Simulation summary

rhombohedral BaTiO3, -0.8% uniaxial deformation along [1-100] by PET-OMat-S+D3(BJ) (machine-learned potential) → mean atomic volume 13 Å3/atom [observed: unstrained BaTiO3 (R3m): volume 12.84 Å³/atom (diffraction)]
HfMnCu3Zn (R3m) by PBEsol+SOC (remark: not the ground state) → computed band-gap energy 0.0 eV
BaSrIrNiO6 (F-43m) by AM05 → computed band-gap energy 0.0 eV
ScMnNi4 (F-43m) by r2SCAN+rVV10 → density of states N(E) averaged over approximately E_F ± 0.2 eV 0.727 states/eV per atom, spin polarisation near the Fermi level -64.89 %, largest atomic spin magnetic moment 4.099 μ_B
IrAl2 (Immm) by LDA → formation energy per atom -0.8 eV per atom
ordered LaTa0.5Nb1.5Co2 (C222) by optB86b-vdW → density of states N(E) averaged over approximately E_F ± 0.2 eV 0.676 states/eV per atom
GaAl3As3P (Pmm2) by r²SCAN → lowest optical-branch frequency at the BZ center (negative for an imaginary mode) 79.94 cm⁻¹, orientation-averaged phonon thermal conductivity at 300 K 37.33 W m⁻¹ K⁻¹, direction-averaged lattice contribution to the thermal conductivity at 300 K with every element isotopically pure 37.74 W m⁻¹ K⁻¹
VSn2I6 (C2/m) by r²SCAN (remark: doubtful: it includes the strain energy of another functional's geometry) → formation energy per atom -0.8 eV per atom
HfPdNi2Ge2 (P4mm), (001) in-plane biaxial strain of +3%, no out-of-plane cell relaxation by vdW-DF2 → density of states N(E) averaged over approximately E_F ± 0.2 eV 0.992 states/eV per atom
Mg4GeSe5 (I4/m) by PBEsol → orientationally averaged electronic relative permittivity ε_r,∞ 11.03, polarization-averaged long-wavelength refractive index 3.321
Ba2LaSbO6 (Fm-3m), same cell size and shape as Ba2HoSbO6 by PBEsol (remark: without LO-TO splitting) → maximum zone-center phonon frequency (no LO-TO splitting) 831 cm⁻¹
TaCu2 (I4/mmm) by PBEsol → lowest optical-branch frequency at the BZ center (negative for an imaginary mode) 141.7 cm⁻¹, c-axis electron-phonon resistivity at 300 K 23.01 μΩ-cm
LuSbSe (I4/mmm) by HISS (remark: without LO-TO splitting) → maximum zone-center phonon frequency (no LO-TO splitting) 175 cm⁻¹
Ac4N2Se3 (C2/m), on the lattice of Ac4N2S3 by HSE06 → lowest optical-branch frequency at the BZ center (negative for an imaginary mode) 56.31 cm⁻¹
KIF2 (P63/mmc) by PET-MAD-S 1.6 (machine-learned potential) → lowest optical-branch frequency at the BZ center (negative for an imaginary mode) -35.22 cm⁻¹
Ca3Tl3SeS2Cl3 (Cm), +1% uniaxial deformation along [100] by rVV10 (remark: without LO-TO splitting) → maximum zone-center phonon frequency (no LO-TO splitting) 240 cm⁻¹
V3Te2 (I4/mmm) by r2SCAN+rVV10 → lowest optical-branch frequency at the BZ center (negative for an imaginary mode) 43.02 cm⁻¹
Fr4CuBr3 (Cmmm) by optB88-vdW → mean atomic volume 50 Å3/atom
CdSiN2 (I-42d), at p = 2 GPa by PET-OMAD-S+D3(BJ) (machine-learned potential) → lowest optical-branch frequency at the BZ center (negative for an imaginary mode) 104.6 cm⁻¹, orientation-averaged phonon thermal conductivity at 300 K 26.70 W m⁻¹ K⁻¹, phonon thermal conductivity κ_ph in the plane normal to c at 300 K 28.01 W m⁻¹ K⁻¹, phonon thermal conductivity along the c-axis at 300 K 24.09 W m⁻¹ K⁻¹, direction-averaged lattice contribution to the thermal conductivity at 300 K with every element isotopically pure 28.32 W m⁻¹ K⁻¹
Y3Pt2Zn (P4/mmm) by PBEsol → density of states N(E) averaged over approximately E_F ± 0.2 eV 0.600 states/eV per atom, shear modulus (VRH average) 41.26 GPa, E_VRH 108.5 GPa, c11 156.3 GPa, c12 84.63 GPa, c13 67.07 GPa
ordered Cs1.5Li0.5Mo0.5W0.5O4 (P3m1) by HSE06 → density ρ 4.509 g/cm^3, mean distance to the closest neighbouring atom 2.054 angstrom, lattice constant a 6.310 angstrom, c lattice constant 8.687 angstrom, avg. NN distance at the Li site (6 neighbors) 2.736 angstrom
ZrNbN2 (P-6) by optB86b-vdW → formation energy per atom -1.5 eV per atom
La2CdO2 (I4/mmm) by vdW-DF-cx (remark: without LO-TO splitting) → maximum zone-center phonon frequency (no LO-TO splitting) 403 cm⁻¹
SbCoF6 (R-3) by PBEsol+SOC → magnetic moment 0.3 μB per atom